First-principles data

With r2SCAN, we obtain for Ti2TlC (space group P63/mmc) a B_0 of 135 GPa.
With r2SCAN, we obtain for O6 Ta2 Ti1 (space group C2/m, No. 12) a ρ of 8.19 g/cm^3, an energy relative to competing phases of 30 meV/atom, a cohesive energy E_c of 7.19 eV atom⁻¹ and a density of states at the Fermi level of 0.23 per eV per atom.
Calculations on As2 Ge3 P1 (space group C2/m, No. 12) with r2SCAN+rVV10 yield an atomic volume of 23 Å³ per atom.
In the lab, PbPo (Fm-3m) shows a density of 9.6 g/cm³ (halite). With r2SCAN+rVV10, we obtain for rock-salt lead polonide a ρ of 9.54 g/cm^3, an energy relative to competing phases of -143 meV/atom and a cohesive energy E_c of 3.11 eV atom⁻¹.
With r2SCAN, we obtain for H6 Na1 Ni1 Sr1 (space group F-43m, No. 216) a shear modulus of elasticity of 25 GPa and an E-modulus of 62 GPa.
With r2SCAN, we obtain for Ge7 Ni4 Ti4 (411) (space group I4/mmm, No. 139) (no spin) an electron work function of 4.7 eV.
Calculations on Ga2 Y1 (space group P6/mmm, No. 191) with r2SCAN yield a ρ of 6.07 g/cm^3, an energy relative to competing phases of -63 meV/atom, a cohesive energy E_c of 4.04 eV atom⁻¹ and a density of states at the Fermi level of 0.36 per eV per atom.
With r2SCAN+rVV10, we obtain for Ca2LaRuO6 (space group Pc) a B_0 of 145 GPa.
With HSE06, we obtain for BaMo2TeO9 (space group P21) a computed electronic band gap of 4.1 eV.
Calculations on Ge1 N2 Ti3 (10-12) (space group P63/mmc, No. 194) with r2SCAN yield a specific surface energy of 1.8 J m⁻².
Calculations on Hf1 Tc1 V1 (103) (space group Imma, No. 74) with r2SCAN yield a specific surface energy of 2.9 J m⁻².
Calculations on Al1 Cu1 Mg2 Se4 (space group I-42m, No. 121) with r2SCAN yield an atomic volume of 24 Å³ per atom.
With r2SCAN, we obtain for Au1 O6 Sc3 (space group Pbca, No. 61) a shear modulus of elasticity of 58 GPa and an E-modulus of 156 GPa.
With r2SCAN, Reuss's bound at 300 K, we obtain for Ga2 Hf1 Ta3 (space group Fmm2, No. 42) a Reuss bulk modulus K_R at 300 K (r2SCAN) of 177.4 GPa.
With r2SCAN, we obtain for Al3 Fe6 Mn1 (010) (space group P21/m, No. 11) an electron work function of 4.5 eV.
Calculations on SiAsS (space group C2/m) with r2SCAN+rVV10 yield a shear modulus of elasticity of 19 GPa and an E-modulus of 46 GPa.
With HSE06, we obtain for Rb3AuPb4 (space group Pmmn) a computed direct band gap of 0.88 eV and a computed band-gap energy (incl. SOC) of 0.72 eV.
Calculations on Ag1 B1 Se2 (space group I-42d, No. 122) with G0W0 with the Wannier-Mott model (from r2SCAN) (remark: with the binding by the Wannier-Mott model) yield a computed G0W0+BSE optical gap of 2.70 eV and a lowest direct excitonic transition energy from G₀W₀ and the Bethe–Salpeter equation of 2.70 eV.
With r2SCAN, we obtain for Mg3 Se1 Te2 (33-1) (space group Cc, No. 9) a specific surface energy of 0.4 J m⁻².
With r2SCAN, we obtain for Dy3 Fe2 Si3 (space group Cmcm, No. 63) (remark: 4f moments left out) a total magnetic moment per atom of 0.0 μB/atom.
With a test of r2SCAN+U's magnetic order (no splitting calculated), we obtain for Ce1 O6 Sr2 Ta1 (space group C2/m, No. 12) (remark: not an altermagnet) an average altermagnetic splitting ⟨ΔE⟩ from HSE06 of 0.000 eV.
With HSE06, we obtain for Ag1 Cs3 F6 (space group I4/mmm, No. 139) a computed electronic band gap of 2.1 eV.
Calculations on Mg1 O2 Sr1 (302) (space group Pnma, No. 62) with r2SCAN yield a specific surface energy of 1.2 J m⁻².
Calculations on CaV3O8 (space group C2/m) with HSE06 yield a computed direct band gap of 2.65 eV, a ρ of 3.31 g/cm^3 and an energy relative to competing phases of 18 meV/atom.
With r2SCAN, we obtain for Al2 Dy3 Ni6 (space group Im-3m, No. 229) a shear modulus of elasticity of 56 GPa and an E-modulus of 145 GPa.
With r2SCAN+U, we obtain for orthorhombic CaVO3 a heat of formation of -2.9 eV atom⁻¹.
When MoAlB (Cmcm) is measured, the formation enthalpy is -132 kJ/mol (layered orthorhombic MoAlB, ceramic, 298 K, thermal analysis and calorimetry with literature data for MoB and Al). With r2SCAN, we obtain for MoAlB MAB phase (space group Cmcm, No. 63) a heat of formation of -0.5 eV atom⁻¹.
Calculations on Mn1 Pd6 Zn5 (001) (space group Cmmm, No. 65) with r2SCAN yield a specific surface energy of 1.7 J m⁻².
Calculations on Al3 Si1 Sr2 (space group Pmm2, No. 25) with r2SCAN yield a B_0 of 49 GPa.
With r2SCAN, we obtain for Sc2CuSi3 (space group Fmmm) an atomic volume of 16 Å³ per atom.
Calculations on Rh1 Ru7 (space group P-6m2, No. 187) with r2SCAN yield an atomic volume of 14 Å³ per atom.
Calculations on Er1 P1 Se4 (space group P-1, No. 2) with r2SCAN yield a heat of formation of -1.0 eV atom⁻¹.